Computed values

compound  space group  system  method  remark  result  experiment
FeRhCo2  I-4m2, No. 119  (100) face, 5.4 Å thick film  r2SCAN+rVV10  -  work function φ 4.6 eV  -
WIrO4  Cmmm, No. 65  (010) face, 6.7 Å thick film  DFT-PBEsol  -  mean density of states in a window of roughly ±0.2 eV centred on EF 0.812 states/eV per atom  -
ZrTaNbN  P4mm  -  MS-PBEl  -  mean density of states in a window of roughly ±0.4 eV centred on EF 0.690 states/eV per atom  -
24R-silicon carbide  -  substitutional germanium on the carbon site (GeC) (site 3 of 8), with 3.12% germanium  hybrid DFT (HSE06)  -  calculated width of the largest electronic gap close to EF 0.863 eV; calculated energy of the lowest unoccupied state relative to the highest occupied state 0.863 eV  undoped SiC (24-layer polytype, R3m): band gap 2.73 eV (optical)
orthorhombic AgCNS  Pnnm, No. 58  substitutional titanium on the silver site (TiAg), on 1 of 8 sublattice sites  PET-OMat-S (machine-learned potential)  -  energy of substitution -0.9 eV  -
CsNaPb2Br6  R3, No. 146  neutral interstitial lithium (Li_i), 30-atom simulation cell, with respect to the elemental phases  optB86b-vdW  doubtful: it includes the strain energy of another functional's geometry  E_form -0.6 eV  -
Sc5BiTe4  C2/m, No. 12  -  DFT-PBEsol  -  mean density of states in a window of roughly ±0.4 eV centred on EF 0.689 states/eV per atom  -
UPb2TeO8  P2_1/c, No. 14  -  DFT-PBEsol  -  calculated width of the largest electronic gap close to EF 1.825 eV; calculated energy of the lowest unoccupied state relative to the highest occupied state 1.825 eV  -
MgLu2TiO6  P21/c  -  DFT-PBEsol  -  heat of formation -3.3 eV/atom  -
In5GaP6  P1, No. 1  substitutional sulfur on the phosphorus site (SP) (site 2 of 3), on 1 of 18 sublattice sites  r2SCAN+SOC  doubtful  energy of substitution 0.3 eV  -
Ga2GeO5  Pnnm, No. 58  substitutional rhenium on the gallium site (ReGa) (6-fold site), on 1 of 8 sublattice sites  DFT-PBEsol  doubtful: the moment doesn't fit the electron count, so bands are partly filled on this k-mesh  M_tot per cell 2.389 μB; largest single-site spin moment (m_max) 1.304 μB  -
ErNiC2  Amm2  Lu substituting for Er, 25% Lu  MGGAC  -  mean density of states in a window of roughly ±0.4 eV centred on EF 0.289 states/eV per atom; near-EF spin polarization -11.03 %; M_tot per cell 9.191 μB; largest single-site spin moment (m_max) 2.979 μB  -
KMgSbBr6  P312, No. 149  -  OFR2  -  atomic volume 33 A^3/atom  -
YAgSeTe  C2/m, No. 12  -  optB88-vdW  -  calculated band gap Eg 1.6 eV  -
GeTaO3  C2, No. 5  -  MACE-MPA-0 (machine-learned potential)  -  heat of formation -2.2 eV/atom  -
barium cobalt tantalate  P-3m1, No. 164  neutral oxygen vacancy (VO) (next to 2 Ta), 30-site supercell  DFT (r2SCAN)  -  mean density of states in a window of roughly ±0.4 eV centred on EF 0.115 states/eV per atom; near-EF spin polarization -62.48 %; M_tot per cell 4.36 μB; largest single-site spin moment (m_max) 2.410 μB  -
La3Ru2Cu4  C2/m, No. 12  (010) face, 8.4 Å thick film  DFT-PBEsol  -  surface energy 1.1 J m⁻²  -
TiTaC2  P4/mmm, No. 123  neutral titanium vacancy (VTi), 32-site supercell  AM05  -  mean density of states in a window of roughly ±0.4 eV centred on EF 0.267 states/eV per atom  -
Ge3Si  Pmc2_1, No. 26  substitutional arsenic on the germanium site (AsGe) (site 3 of 3), on 1 of 24 sublattice sites  DFT (r2SCAN)  -  calculated width of the largest electronic gap close to EF 0.241 eV; calculated energy of the lowest unoccupied state relative to the highest occupied state 0.000 eV  -
Rh3Al  P4/mbm, No. 127  neutral rhodium-on-aluminum antisite (RhAl), 32-site supercell  optPBE-vdW  -  mean density of states in a window of roughly ±0.4 eV centred on EF 0.913 states/eV per atom  -
Au4Ag5InSn2  P3m1, No. 156  substitutional gallium on the tin site (GaSn) (site 1 of 2), on 1 of 8 sublattice sites  WC  -  mean density of states in a window of roughly ±0.4 eV centred on EF 0.296 states/eV per atom  -
Hf5N4  R-3m, No. 166  substitutional zirconium on the hafnium site (ZrHf) (site 1 of 3), on 1 of 20 sublattice sites  hybrid DFT (HSE06)  -  energy of substitution -0.2 eV  -
KNaC2  Pnma, No. 62  (010) face, 5.4 Å thick film  DFT (r2SCAN)  -  surface energy 0.4 J m⁻²  -
In3GaSe4  R3m, No. 160  substitutional tin on the indium site (SnIn) (site 2 of 3), on 1 of 12 sublattice sites  HSE06+D3(BJ)  -  calculated energy of the lowest unoccupied state relative to the highest occupied state 0.000 eV  -
Al5AsTe2Se2  Immm, No. 71  -  optB88-vdW  -  atomic volume 22 A^3/atom  -
Ru5PdGa6  C2/m, No. 12  -  r2SCAN+SOC  -  mean density of states in a window of roughly ±0.4 eV centred on EF 0.563 states/eV per atom  -
Ti2MoCo3Si3  Amm2  -  PET-OMat-S (machine-learned potential)  -  bulk modulus 197 GPa  -
BaRh2Zn2  I4/mmm, No. 139  (100) face, 4.5 Å thick film  hybrid DFT (HSE06)  -  calculated band gap Eg 0.0 eV  -
Ti2NbVO8  Imm2, No. 44  -  MS-B86bl  -  mean density of states in a window of roughly ±0.4 eV centred on EF 0.243 states/eV per atom; near-EF spin polarization 94.88 %; largest single-site spin moment (m_max) 1.745 μB  -
InAl3P4  R3m  neutral Al vacancy (site 1 of 3), 32-atom cell  DFT (r2SCAN)  -  average outward displacement of the defect's nearest neighbors 0.033 Å; maximum change in position of a host atom 0.380 Å  -
Pt3In2  P6_3/mmc, No. 194  substitutional palladium on the platinum site (PdPt), on 1 of 24 sublattice sites  DFT-PBEsol  doubtful  mean density of states in a window of roughly ±0.4 eV centred on EF 0.217 states/eV per atom  -
Nb2MoCo  P4/mmm, No. 123  -  SevenNet-l3i5 (machine-learned potential)  -  heat of formation -0.1 eV/atom  -